We ran DFT-LDA on Mg2Ni (#225) and found that its mean atomic volume is 18 A^3/atom. In experiments on Mg2Ni (P6222), the volume is 17.25 Å³/atom (diffraction).